DFT results

MnFe6Ga6 in Immm, no. 71, neutral Mn_Ga defect (6-fold site), 26-atom supercell, referenced to the pure elements by PET-OMat-S (machine-learned potential) → formation energy 0.84 eV
NiPbF6(10-10) in R-3, no. 148, 6.0 Å thick layer by r²SCAN+rVV10 (remark: doubtful: it includes the strain energy of another functional's geometry) → surface energy 0.71 J/m^2
ZrSe2 in P-6m2, sheet, 5 layers by HSE03 → ionization potential 5.89 eV [lab value: ZrSe2 (P-3m1): ionisation energy 6.12 eV (single crystal, (001) face, photoemission)]
Rb4Cd4O2Se3S in P1, no. 1 by GGA-PBEsol → cell volume per atom 26.2 Å³ per atom
Mg3Cd3STe5 in P3m1, neutral Te vacancy (site 3 of 5), 48-atom cell by r²SCAN → calculated width of the largest electronic gap close to E_F 1.197 eV, calculated energy gap between occupied and unoccupied states 1.197 eV
kesterite Cu2ZnGeTe4, Cl_Te defect, 1-in-16 replacement by vdW-DF-C09 (remark: doubtful: it includes the strain energy of another functional's geometry) → energy of substitution -0.83 eV
RhSb3Se8 in R-3m, no. 166 by rev-vdW-DF2 → cell volume per atom 25.0 Å³ per atom
cubic SrSi2 by r²SCAN → cell length a 6.544 angstrom [lab value: a = 6.535 Å (SrSi2 type, cubic)]
In2Ga5P3Sb4 in R3m, no. 160, Ge_Sb defect (site 1 of 4), doped with 25% germanium by GGA-PBEsol → calculated energy gap between occupied and unoccupied states 0.000 eV
K2AgAuTe2 in P-6m2 by MACE-MPA-0 (machine-learned potential) → Hill shear modulus 12.12 GPa, Young's modulus (Voigt–Reuss–Hill average) 31.01 GPa, elastic stiffness c11 70.14 GPa, elastic stiffness c12 36.83 GPa, elastic stiffness c13 5.80 GPa, elastic stiffness c33 22.21 GPa
Zr3ZnN in Cmcm, (110) surface, 9.5 Å film by r²SCAN+rVV10 → work function 3.34 eV
C11b Ti2Pd, Ge_Ti defect, 1-in-18 replacement by r²SCAN → DOS within ~0.4 eV of E_F 0.736 states/eV per atom
AgCrTe2 in R-3m, (10-10) surface, 3.4 Å film by r²SCAN → surface energy 0.53 J/m^2
Pt5Pd in P4/mmm, no. 123 by GGA-PBEsol → DOS within ~0.2 eV of E_F 1.821 states/eV per atom
MgSc2O(11-20) in R3m, no. 160, 9.6 Å thick layer by GGA-PBEsol → work function 3.16 eV
Hg3Zn2Se5 in Cm, Cd substituting for Hg (site 2 of 3), 1 in 9 by revTPSS (remark: doubtful: it includes the strain energy of another functional's geometry) → energy of substitution -0.79 eV
Ta6PtSn in Pm-3, no. 200, neutral V_Pt defect, 32-atom supercell, referenced to the pure elements by vdW-DF-cx (remark: doubtful: it includes the strain energy of another functional's geometry) → formation energy 5.57 eV
ZrNi2Si2 in I4/mmm, Cu substituting for Ni, 1 in 10 by GGA-PBEsol → energy of substitution 0.75 eV
FrRb2Ag3As2 in R-3m, no. 166, Si_As defect, 1-in-8 replacement by r²SCAN+D3(BJ) → energy of substitution 2.35 eV
Ca4Ir in I41/amd, (001) surface, 4.0 Å film by GGA-PBEsol → DOS within ~0.4 eV of E_F 0.682 states/eV per atom
Ga2SbS4 in I4/m by LDA (remark: doubtful: the average over energy may be far from the value at the Fermi level itself, and can even change the other way) → DOS within ~0.4 eV of E_F 0.374 states/eV per atom
MgFePd6 in P4/mmm, no. 123, Cd_Mg defect, 1-in-4 replacement by r²SCAN → DOS within ~0.4 eV of E_F 0.740 states/eV per atom, degree of spin polarisation around E_F -22.02 %, total spin magnetic moment of the cell 18.66 Bohr magnetons, highest spin magnetic moment among all atomic sites 3.547 Bohr magnetons
Cu3InO6 in C2/m, no. 12, Ni_Cu defect (4-fold site), 1-in-9 replacement by GGA-PBEsol → DOS within ~0.4 eV of E_F 0.622 states/eV per atom, degree of spin polarisation around E_F 0.87 %, total spin magnetic moment of the cell 2.775 Bohr magnetons, highest spin magnetic moment among all atomic sites 0.251 Bohr magnetons
Al3PAsSb in P3m1, no. 156, Ge_Sb defect, +2.4% biaxial strain in the (0001) plane (indexed on the ordered cell), 1 in 4 by GGA-PBEsol (remark: doubtful: the moment doesn't fit the electron count, so bands are partly filled on this k-mesh) → total spin magnetic moment of the cell 0.518 Bohr magnetons, highest spin magnetic moment among all atomic sites 0.076 Bohr magnetons
ScTa11Nb20C16 in P3m1, no. 156 by r²SCAN+SOC → DOS within ~0.4 eV of E_F 0.374 states/eV per atom
Mg2Zn3SSe4 in R3m, Ag substituting for Mg (site 2 of 2), 1 in 8 by SevenNet-l3i5 (machine-learned potential) → energy of substitution 2.79 eV
PdSnSe4 in C2/m, no. 12, 2D sheet, thickness 1 layer by r²SCAN → electron affinity (EA) 5.18 eV
MnTa2S6 in C2/m, no. 12, 2D sheet, thickness 1 layer by r²SCAN+D3(BJ) → work function 5.36 eV
InAl3GaP3As2 in Cm by HSE06 → mean separation ⟨d⟩ between aluminum and its 4 closest neighbors 2.421 angstrom, mean separation ⟨d⟩ between gallium and its 4 closest neighbors 2.404 angstrom
ScPt6Zn in P4/mmm, no. 123, Hg_Zn defect, 1-in-4 replacement by r²SCAN → cell length a 3.958 angstrom, c lattice constant 7.895 angstrom, mean distance between the dopant and its 12 nearest neighbours 2.834 angstrom, relative change in volume per atom 1.396 %
Pd2AuSn4(110) in C2/m, no. 12, 7.5 Å thick layer by vdW-DF-cx → calculated energy band gap 0.00 eV
Mg3Y3Pt2Al(10-10) in P-62m, no. 189, 19.3 Å thick layer by r²SCAN+SOC → surface energy 1.27 J/m^2